MACE-MPA-0 (machine-learned potential) run on Li2TaNbS6 (Pmc21) finished: average volume per atom = 21 Å³ per atom
LDA run on EuGe2-type calcium disilicide (P-3m1) finished: average volume per atom = 20 Å³ per atom; vs experimental value: volume 22.25 Å³/atom (diffraction)
WC run on W2MoCrC4 (Pmm2), Pmm2 site ordering, fraction of unlike pairs = 22% finished: average volume per atom = 10 Å³ per atom
SevenNet-0 (machine-learned potential) run on Ga2ScAlO6 (R3) finished: average volume per atom = 10 Å³ per atom
PBEsol run on SnWO5 (Pm), uniaxial [100] strain of +1.2% finished: average volume per atom = 14 Å³ per atom
PBE run on In8N5P3 (P3m1) finished: average volume per atom = 20 Å³ per atom
PBEsol+D3(BJ) run on cubic indium phosphide (F-43m), under biaxial strain of +1% in the (001) plane finished: average volume per atom = 25 Å³ per atom; vs experimental value: unstrained InP (F-43m): volume 25.03 Å³/atom (diffraction)
MACE-MPA-0 (machine-learned potential) run on Ag2CdSiSe4 (C2) finished: average volume per atom = 27 Å³ per atom
PET-OMat-S (machine-learned potential) run on Ga4Al2P3N3 (Pm) finished: average volume per atom = 16 Å³ per atom
MACE-MPA-0 (machine-learned potential) run on LiIn3 (Pm-3m) finished: average volume per atom = 24 Å³ per atom
PBE run on LaLuAl2O6 (P-3m1), under biaxial strain of +0.75% in the (11-20) plane finished: average volume per atom = 13 Å³ per atom
PBEsol run on TaVCN (P3m1), under biaxial strain of +1.5% in the (10-10) plane finished: average volume per atom = 10 Å³ per atom